DFT results

trigonal CdZn₅SeTe₅ (P3m1, No. 156)
functional: SevenNet-l3i5 (machine-learned potential)
C44: 14.99 GPa

trigonal Al₄Se₃S (P3m1, No. 156)
functional: MACE-MPA-0+D3(BJ) (machine-learned potential)
C44: 16.17 GPa
Poisson's ratio (Voigt–Reuss–Hill average): 0.258

Cd4SSeTe2 (P3m1)
functional: GGA-PBE
C44: 11.69 GPa
Poisson's ratio (Voigt–Reuss–Hill average): 0.347
polycrystalline P-wave velocity: 3.340 km/s
polycrystalline shear wave velocity: 1.614 km/s
Debye temperature from elastic constants: 170.2 K

BaAlS2F (P4/mmm)
functional: PET-MAD-S 1.6 (machine-learned potential)
C44: 71.43 GPa

rhombohedral Co-Ni-Cu compound CoNi₂Cu (R3m, No. 160)
functional: EAM (force field)
C44: 63.97 GPa
Poisson's ratio (Voigt–Reuss–Hill average): 0.300
polycrystalline P-wave velocity: 5.415 km/s
polycrystalline shear wave velocity: 2.892 km/s
Debye temperature from elastic constants: 430.3 K

Li2NaAs (Fm-3m)
functional: SCAN
C44: 29.73 GPa
Poisson's ratio (Voigt–Reuss–Hill average): 0.185
polycrystalline P-wave velocity: 4.958 km/s
polycrystalline shear wave velocity: 3.083 km/s
Debye temperature from elastic constants: 399.7 K

trigonal Ru-Pt-Ni compound Ru₂PtNi (P3m1, No. 156)
functional: PET-OMat-S (machine-learned potential)
C44: 69.92 GPa
Poisson's ratio (Voigt–Reuss–Hill average): 0.327
polycrystalline P-wave velocity: 5.226 km/s
polycrystalline shear wave velocity: 2.650 km/s
Debye temperature from elastic constants: 370.1 K

CaMgS2 (P4/mmm)
functional: PET-MAD-S 1.6 (machine-learned potential)
C44: 40.20 GPa
Poisson's ratio (Voigt–Reuss–Hill average): 0.221
polycrystalline P-wave velocity: 7.059 km/s
polycrystalline shear wave velocity: 4.224 km/s
Debye temperature from elastic constants: 507.7 K

tetragonal Ge (I4/mmm, No. 139)
functional: MACE-MPA-0+D3(BJ) (machine-learned potential)
C44: 23.38 GPa
Poisson's ratio (Voigt–Reuss–Hill average): 0.328
empirical Vickers hardness estimate: 3.615 GPa
polycrystalline P-wave velocity: 4.347 km/s
polycrystalline shear wave velocity: 2.200 km/s
Debye temperature from elastic constants: 253.2 K
experiment: Ge (Fd-3m): longitudinal speed of sound 5400 m/s (low frequency), Debye temperature 374 K (compiled low-temperature limit); Ge (cubic, Fd-3m): transverse speed of sound 3.207 km/s (0 K); Ge (diamond, Fd-3m): Poisson's ratio 0.26 (300 K), Vickers hardness 780 kgf/mm²

Au
functional: r²SCAN
C44: 27.07 GPa
Poisson's ratio (Voigt–Reuss–Hill average): 0.441
polycrystalline P-wave velocity: 3.116 km/s
polycrystalline shear wave velocity: 1.013 km/s
Debye temperature from elastic constants: 132.1 K
experiment: C44 43.6 GPa (single crystal, 298 K), Poisson's ratio 0.44 (293 K), longitudinal speed of sound 3.24 km/s (polycrystal, 295 K), transverse speed of sound 1.176 km/s (298 K, quasi-isotropic), Debye temperature 165 K (fcc)

Ru (Fm-3m)
functional: GGA-PBEsol
C44: 271.8 GPa
Poisson's ratio (Voigt–Reuss–Hill average): 0.252
polycrystalline P-wave velocity: 7.014 km/s
polycrystalline shear wave velocity: 4.039 km/s
Debye temperature from elastic constants: 562.5 K
experiment: Ru (P63/mmc): longitudinal speed of sound 6.75 km/s (single crystal), Debye temperature 555 K (compiled low-temperature limit); Ru (hcp, P63/mmc): Poisson's ratio 0.25 (298 K, annealed), transverse speed of sound 3740 m/s

tetragonal barium iron zirconium oxide BaFe₂ZrO₆ (P4/mmm, No. 123)
functional: PET-OMat-S (machine-learned potential)
C44: 31.25 GPa
Poisson's ratio (Voigt–Reuss–Hill average): 0.335
polycrystalline P-wave velocity: 6.053 km/s
polycrystalline shear wave velocity: 3.015 km/s
Debye temperature from elastic constants: 438.9 K